crystal  space group  case  functional  remark  magnetization M [μB/atom]  experimental value
Co  No. 225  uniaxial strain ε = +0.5% along [111]  WC  -  1.67  unstrained Co (fcc, Fm-3m): saturation moment per atom = 1.7 μB (bulk phase value)
CoTiVO₄  No. 74  -  r2SCAN  -  0.00  -
L10 NiPt  -  -  RPBE  -  0.56  Ni0.5Pt0.5 (alloy, Fm-3m): saturation moment per atom = 0.22 μB (average moment per atom)
Sr2ZrOsO6  P4/mmm  -  PW91  -  0.01  -
H₂MnFeO₄  No. 26  at 6 gigapascals  HSE06  -  0.12  -
MnNF  No. 31  -  PBEsol  -  0.65  -
CdMnSeTe  R3m  spins alternating (10-10) planes  PBEsol  -  0.00  -
FeCo₂Ni₄Ag  No. 25  -  vdW-DF2  -  1.01  -
MnNiTi2O6  R3  +2.25% shear strain between [11-20] and [0001]  PBEsol+U  -  0.30  -
Ruddlesden–Popper Sr3V2O7  I4/mmm  -  LAK  -  0.17  -
Co₉Cu₅  No. 156  -2.4% biaxial strain in (0001), no Poisson relaxation  PBEsol  -  0.98  -
AuAlMn₂O₆  No. 25  at 5 gigapascals  PBE  doubtful: it relaxed to a cell whose proportions differ from the given one's by over 8%  0.65  -
Co₃Sn₂S₂  No. 166  -  PBEsol  -  0.14  saturation moment per atom = 0.1412 μB (single crystal, 50 K, saturation magnetisation from M-H loop)
MnFeNi6  Fm-3m  -  PBEsol  -  1.22  -
3C-BaRuO₃  -  -  PBE  -  0.40  saturation moment per atom = 0.16 μB (3C cubic perovskite)
CdMnSe₂  No. 8  +2.25% uniaxial deformation along [001], cell otherwise fixed  r2SCAN  -  0.00  -